MnFeP₂ (Pmn2₁, No. 31) (under +2.25% shear between [001] and [100]) was studied in PBEsol, where its density of states N(E) averaged over approximately E_F ± 0.2 eV equals 0.629 states/eV per atom, its spin polarization near E_F equals -50.23 %, its largest on-site spin moment equals 0.740 μB, its E_strained − E_unstrained equals 2.798 meV per atom and its tangential stress equals 3.584 GPa. VNbC₂ (P-6m2, No. 187) was studied in MACE-MPA-0 (machine-learned potential), where its E_form equals -0.28 eV per atom. Within PBE, GdAu (Pm-3m, No. 221) (under an applied pressure of 4 GPa) (remark: doubtful) is found to have a density of states N(E) averaged over approximately E_F ± 0.2 eV of 0.845 states/eV per atom, a ⟨v_F⟩ of 4.835 10⁵ m/s and a spin polarization near E_F of -14.26 %. Cd₃MgS₃Se (P3m1, No. 156) was studied in HSE06, where its computed band-gap energy equals 2.10 eV. Within mBJ, KMgNiO₆I (P312, No. 149) (under biaxial strain of +3.6% in the (0001) plane, other dimensions fixed) is found to have a magnetization M of 0.20 μB per atom. Al₆P₃AsSb₂ (Pm, No. 6) (constrained to the Ga₆P₃AsSb₂ lattice) was studied in r²SCAN0, where its computed minimum direct energy gap equals 2.177 eV. Within HSE03, pyrophanite (MnTiO₃) (R-3, No. 148) is found to have a magnetization M of 0.00 μB per atom. ordered GeSe₀.₅Te₀.₅ (Cm, No. 8) (uniaxial [010] strain of +1.5%) was studied in LDA, where its computed band-gap energy equals 0.29 eV. Within LDA, Na₅AgF₆ (P2/m, No. 10) (under uniaxial strain of +2.4% in the [100] direction, other dimensions fixed) is found to have a computed band-gap energy of 2.11 eV. SbFeNi₂O₆ (R3, No. 146) was studied in PBE, where its largest on-site spin moment equals 1.512 μB. Li₂PbO₃ (Cmc2₁, No. 36) was studied in MACE-MPA-0 (machine-learned potential), where its minimum optical phonon frequency ω_min at the Γ point (imaginary modes negative) equals 75.68 cm^-1. ordered W₀.₂₅Mo₀.₇₅Te₂ (Imm2, No. 44) was studied in PBE (remark: doubtful: it includes the strain energy of another functional's geometry), where its E_form equals -0.18 eV per atom. Within HSE06, Pb₂Zr₂N₃F₃ (Pmmm, No. 47) (under an applied pressure of 10 GPa) is found to have a computed minimum direct energy gap of 0.290 eV. Within HSE03, Sr2RuTaO6 (P4/mmm) is found to have a magnetization M of 0.11 μB per atom. Co3GaN (Pm-3m) was studied in LDA, where its density of states N(E) averaged over approximately E_F ± 0.2 eV equals 0.885 states/eV per atom, its spin polarization near E_F equals -10.98 % and its largest on-site spin moment equals 0.637 μB. Ge₇Se₆Te (C2/m, No. 12) (under an applied pressure of 1.5 GPa) was studied in r2SCAN, where its mean atomic volume equals 22.3 A^3/atom. Within PBEsol, TaNb2VO10 (P-4) (-3.6% biaxial strain in the (001) plane, other dimensions held) is found to have a mean nearest-neighbor separation of 1.772 Å, a smallest first-neighbour distance of vanadium of 1.711 Å and a d_max from V to its first coordination shell of 1.711 Å. TaNbP2 (Pmm2) (+1% uniaxial strain along [100]) was studied in LDA, where its mean atomic volume equals 15.5 A^3/atom. Within MACE-MPA-0 (machine-learned potential), ordered GaP₀.₅As₀.₅ (Pmc2₁, No. 26) (uniaxial [010] strain of +2.4%) is found to have an E_strained − E_unstrained of 4.060 meV per atom and a uniaxial stress σ (positive in tension) of 2.423 GPa. orthorhombic Cu₂GeSe₃ (Imm2, No. 44) (under biaxial strain of +0.5% in the (001) plane) was studied in PBEsol, where its mean atomic volume equals 21.2 A^3/atom. Experiment gives unstrained Cu2GeSe3 (Cc) a volume of 21.48 Å³/atom (293 K, diffraction). Within r²SCAN+D3(BJ)-ATM, V₂O₅ (C2/m, No. 12) is found to have a mean atomic volume of 11.8 A^3/atom. In the lab, V2O5 (C2/m) shows a volume of 12.42 Å³/atom (diffraction). Hf3MoC4 (R-3m) was studied in PET-MAD-S 1.6 (machine-learned potential), where its mean atomic volume equals 11.8 A^3/atom. Within GW (G0W0 from PBE), Li3As (P63/mmc) is found to have a computed minimum direct energy gap of 2.708 eV. TiGe₂O₆ (C2, No. 5) (under biaxial strain of +2.25% in the (001) plane) was studied in PET-MAD-S 1.6 (machine-learned potential), where its mean atomic volume equals 15.8 A^3/atom.